First-principles data

According to r²SCAN, the (100) facet of HN3NaZr3 [Pm-3m, #221] has a γ_surf of 0.3 J m⁻².

According to r²SCAN, the (001) surface of Ag3SnGe4P6 [I-42m] has a γ_surf of 0.8 J m⁻².

According to HSE06+D3, Ca3Cd7(OH)10Cl10 [P21/m] has a ΔE_f of -1.6 eV per atom.

According to r²SCAN+U ΔSCF, scaled to measurement, GeLaO6Sb [P312, #149] has an est. first 4f-to-5d transition energy of Ce(III) in absorption of 3.75 eV.

According to r²SCAN+U, ordered CsFeSn0.125Si1.875O6 [P1, #1] has a ΔE_f of -2.6 eV per atom.

According to r²SCAN, CoCuS2 [I-42d, #122] has a largest site-resolved magnetic moment of 2.06 μ_B, a magnetization of 0.00 T, an unsigned degree of spin polarisation at E_F of 0.00 % and an energy advantage of parallel spin alignment over the best alternative arrangement of -36 meV per magnetic atom.

At the r²SCAN+rVV10 level, CaHgN2Sn2 [P-3m1, #164] shows a theoretical minimum direct band gap of 0.90 eV.

According to r²SCAN, ordered Cu2TeBr0.5Cl0.5 [I-42m, #121] has a magnetization M of 0.0 Bohr magnetons per atom.

According to r²SCAN+U, MgO4SiV [P4122, #91] has a B_0 of 196 GPa.

At the r²SCAN level, FeReSbV3 [Amm2, #38] shows a rigidity modulus of 67 GPa and a modulus of elasticity in tension of 172 GPa.

Experimentally, GaLaO3 (perovskite, Pnma) has a density of 7.208 g/cm³ (from unit-cell volume). According to r²SCAN, rhombohedral perovskite GaLaO3 has a ρ_calc of 7.23 g/cm³, an energy relative to the most stable decomposition products of -15 meV per atom and a cohesive energy (E_coh) of 6.02 eV per atom.

At the r²SCAN+U level, CFeNaO6Se [R3, #146] shows a rigidity modulus of 39 GPa and a modulus of elasticity in tension of 97 GPa.

According to r²SCAN+rVV10, the (112) facet of Lu4Pd3 [I4/mmm, #139] has a work function of 3.3 eV.

In the lab, Ca3Al2Si3O12 (Ia-3d) shows a volume of 10.40 Å³/atom (diffraction). At the r²SCAN level, Ca3Al2Si3O12 [Ia-3d] shows a volume of 10 Å³ per atom.

According to r²SCAN+rVV10, BaIr2Al2 [P4/nmm] has a rigidity modulus of 37 GPa and a modulus of elasticity in tension of 91 GPa.

At the r²SCAN level, O10ScTaTi2Zn2 [Pbcm, #57] shows a ρ_calc of 5.27 g/cm³, an energy relative to the most stable decomposition products of 42 meV per atom and a cohesive energy (E_coh) of 6.22 eV per atom.

According to r²SCAN, the (131) facet of Si2TcY [Cmcm, #63] has a work function of 4.3 eV.

At the GGA-PBEsol level, Cu2LiPSe4 [I-4, #82] shows a volume of 20 Å³ per atom.

At the r²SCAN level, the (110) surface of MgZnTiO4 [P4122] shows a γ_surf of 1.2 J m⁻².

At the r²SCAN+D4 level, AlO6SbSe [P3, #143] shows a ρ_calc of 5.25 g/cm³.

At the r²SCAN level, langbeinite-type Mg2O12Rb2W3 shows a magnetization M of 0.0 Bohr magnetons per atom.

At the r²SCAN level, Heusler Co2NbSn shows a rigidity modulus of 85 GPa and a modulus of elasticity in tension of 222 GPa.

At the r²SCAN level, the neutral V(Mn) defect in Ga4MnRu3 [Im-3m, #229] shows a ΔM_tot per vacancy of 4.54 μ_B.

At the r²SCAN level, the (11-22) facet of AlCo3Sc2 [P63/mmc, #194] shows a work function of 3.8 eV.

According to HSE, K15NaZn8Ge8O31(O2) [P1] has a theoretical minimum direct band gap of 4.60 eV.

Experiment gives O2Ti (rutile, P42/mnm) a shear modulus of 112.44 GPa (single crystal, 298 K, Hill average from single-crystal constants, ultrasonic pulse). Experiment gives O2Ti (tetragonal) a Young's modulus of 283 GPa. At the r²SCAN level, orthorhombic I O2Ti shows a rigidity modulus of 111 GPa and a modulus of elasticity in tension of 287 GPa.

According to HSE, LiCd2AlTe4 [I-42m] has a theoretical bandgap of 2.5 eV.

According to r²SCAN+rVV10, the (001) facet of CsGe2Hf2S2 [I4/mmm, #139] has a work function of 2.3 eV.

At the the study of a defect (r²SCAN, against HSE06's band edges, with one trapped carrier's self-interaction removed) level, the K(Ba) defect in BaPbS2 [P21/c, #14] shows an energy of formation of the defect with the Fermi energy at the gap centre, in the growth limit that favours it of -0.24 eV.

According to r²SCAN, CsCu2PaSe4 [C2/m, #12] has a ΔE_f of -1.2 eV per atom.

According to r²SCAN, MoO28PaTa3Y11 [P2, #3] has a rigidity modulus of 86 GPa and a modulus of elasticity in tension of 218 GPa.

At the derived from HSE06, and from the study of self-trapping (r²SCAN, with the carrier's self-interaction removed), with any spin-orbit correction level, GeHfO4 [C2, #5] shows a theoretical bandgap with any SOC correction, minus the depth of the electron polaron level of 2.26 eV.